DFT results

formula  space group  case  method  mean atomic volume [Å^3/atom]  measured
TaPd$_3$  R$\bar{3}$m  -  SevenNet-0 (machine-learned potential)  15.6  TaPd3 (I4/mmm): volume 15.01 Å³/atom (diffraction)
Cs$_2$YbCl$_4$  I4/mmm  (001) in-plane biaxial strain of +1.5%  DFT-LDA  32.9  -
AlBN$_2$  R3m  -  PET-MAD-S 1.6 (machine-learned potential)  8.2  -
Pb$_3$ZnS$_4$  Amm2  -  r2SCAN meta-GGA  24.7  -
KNa2Au3P2  R-3m  -  rev-vdW-DF2  23.3  -
KZnSb  P4/nmm  -  PET-OMAD-S (machine-learned potential)  27.9  KZnSb (P63/mmc): volume 31.24 Å³/atom (diffraction)
ordered In$_{0.8}$Al$_{0.2}$N  I$\bar{4}$m2  -  DFT-LDA  14.0  -
Ag2ZnGeS4  Pc  -  DFT-LDA  20.4  -
Nb$_2$AuC  R$\bar{3}$m  -  MACE-MPA-0 (machine-learned potential)  15.2  -
HgIn$_2$Se$_4$  P$\bar{4}$2m  -  optB88-vdW  30.1  HgIn2Se4 (I-4): volume 28.00 Å³/atom (diffraction)
GdScCu$_2$O$_2$Te$_2$  P4mm  -  DFT (PBEsol)  17.3  -
Heusler ScCu$_2$In  -  (001) in-plane biaxial strain of -2%  DFT-LDA  15.0  unstrained ScCu2In (Fm-3m): volume 16.09 Å³/atom (diffraction)
BeHg$_2$Zn$_2$Se$_5$  I$\bar{4}$m2  -1.2% uniaxial deformation along [100]  PET-OMAD-S+D3(BJ) (machine-learned potential)  22.6  -
ordered Mg$_{0.75}$Zn$_{0.25}$O  R$\bar{3}$m  -  PET-OMat-S (machine-learned potential)  9.8  -
Cu$_2$Ga$_2$TeS$_3$  C2  -  r2SCAN meta-GGA  20.6  -
KNaSrSn  F-43m  -  r2SCAN meta-GGA  33.3  -
β-Nb$_2$C  -  -  mBEEF  13.8  -
Ba2Au2Sn  C2/m  -  SevenNet-l3i5 (machine-learned potential)  32.2  -
Rb$_2$WO$_2$F$_4$  C2/m  -  DFT (PBEsol)  16.7  -
InAl$_2$BP$_4$  Amm2  -  r2SCAN meta-GGA  19.5  -
In$_2$Ga$_2$Se$_3$Te  Cm  (100) in-plane biaxial strain of -1%  r²SCAN+rVV10  28.0  -
AgTl3As2Se2  P-4m2  -  PET-OMAD-S (machine-learned potential)  29.3  -
Cs$_2$KLa$_3$TeSe$_5$  Cm  -  r2SCAN meta-GGA  36.6  -
RbKTe$_5$  Cm  -  r2SCAN meta-GGA  39.2  -